Ca4MgAg5 [P4/mmm] was studied in rVV10, where its density of states within about 0.4 eV of the Fermi energy equals 0.564 states/eV per atom.

Sc6Ir5Pt [Cmmm] was studied in DFT-r2SCAN, where its density of states within about 0.4 eV of the Fermi energy equals 0.330 states/eV per atom.

Within rVV10, Sb_Ti in 1T-titanium disulfide (1 out of 9) is found to have a density of states within about 0.4 eV of the Fermi energy of 0.237 states/eV per atom.

Within vdW-DF2, V_Si (q = 0) (3-fold site) in Sr3Si5 [P31m] (48 atoms per supercell) is found to have a density of states within about 0.4 eV of the Fermi energy of 0.354 states/eV per atom.

A neutral Sb vacancy (site 1 of 3) in Ca2Pd3AgSb4 [P-4m2] (30-atom cell) was studied in DFT-r2SCAN, where its density of states within about 0.4 eV of the Fermi energy equals 0.411 states/eV per atom.

Nb5Se4 [I4/m] was studied in optB88-vdW, where its density of states within about 0.4 eV of the Fermi energy equals 0.563 states/eV per atom.

Fe3Co4 [R3m] was studied in DFT-r2SCAN, where its density of states within about 0.4 eV of the Fermi energy equals 0.663 states/eV per atom, its spin polarization near the Fermi level equals -62.79 % and its maximum local spin moment equals 2.861 μB.

Within DFT-PBEsol, Li9Si2Ge [Immm] is found to have a density of states within about 0.4 eV of the Fermi energy of 0.331 states/eV per atom and a mixing energy relative to Li3Ge and Li3Si in the Fm-3m structure of 0.046 meV atom⁻¹.

Within DFT-PBEsol, Co4CuAg5Al4 [P-1] is found to have a density of states within about 0.4 eV of the Fermi energy of 0.757 states/eV per atom.

ScNi6Ge4 [P-6m2] was studied in DFT-PBEsol, where its density of states within about 0.4 eV of the Fermi energy equals 0.510 states/eV per atom.

Pt_W (q = 0) in Nb6WPt [I4/mmm] (32 atoms per supercell) was studied in r2SCAN+SOC, where its density of states within about 0.4 eV of the Fermi energy equals 0.793 states/eV per atom.

Within WC, Sr_Mo in bcc molybdenum (doped with 1.85% strontium) is found to have a density of states within about 0.4 eV of the Fermi energy of 0.658 states/eV per atom.

Sr3Au2 [R-3] was studied in SOGGA, where its density of states within about 0.4 eV of the Fermi energy equals 0.672 states/eV per atom.

When Fe3Ge (Pm-3m) is measured, the ordered moment is 2.2 μB (for Fe, magnetization and Mossbauer spectroscopy). Within BEEF-vdW, Fe3Ge [Pm-3m] is found to have a density of states within about 0.4 eV of the Fermi energy of 0.856 states/eV per atom, a spin polarization near the Fermi level of -39.08 % and a maximum local spin moment of 2.285 μB.

RhCoCu2Al6 [P3m1] was studied in DFT-PBEsol, where its density of states within about 0.4 eV of the Fermi energy equals 0.346 states/eV per atom.

fluorite-type nickel disilicide was studied in TASK, where its density of states within about 0.4 eV of the Fermi energy equals 0.245 states/eV per atom.

Within SCAN, Br_Se (site 1 of 3) in Pt2SSe3 [P3m1] (doped with 3.7% bromine) is found to have a density of states within about 0.4 eV of the Fermi energy of 0.258 states/eV per atom.

V_Al (q = 0) in CsCl-type YAl (32 atoms per supercell) was studied in vdW-DF-cx, where its density of states within about 0.4 eV of the Fermi energy equals 0.508 states/eV per atom.

Within DFT-PBEsol, CoNiSnSb [Pmma] is found to have a density of states within about 0.4 eV of the Fermi energy of 0.678 states/eV per atom, a shear modulus (VRH average) of 65.97 GPa, a Young's modulus E in the Hill approximation of 170.9 GPa, a highest phonon frequency at q = 0 for the cell used in the calculation of 271.5 cm-1, a Poisson's ratio (Voigt–Reuss–Hill average) of 0.295 and a v_L (polycrystal) of 5.023 km s⁻¹.

Within DFT-HSE06, HfTa3SiGe [C2] is found to have a density of states within about 0.4 eV of the Fermi energy of 0.411 states/eV per atom.

Within r2SCAN+SOC, WTiSn2S8 [C2/m] is found to have a density of states within about 0.4 eV of the Fermi energy of 0.387 states/eV per atom.

Within DFT-r2SCAN, Ru_Ir in MgIrCuAl [F-43m] (1 out of 8) (remark: doubtful) is found to have a density of states within about 0.4 eV of the Fermi energy of 0.354 states/eV per atom.

Within HSEsol, B_i (q = 0) in Sc2GeSe [R-3m] (28 atoms per supercell) is found to have a density of states within about 0.4 eV of the Fermi energy of 0.174 states/eV per atom.

Y12In3Al [P4/mmm] was studied in r2SCAN+D3(BJ), where its density of states within about 0.4 eV of the Fermi energy equals 1.151 states/eV per atom.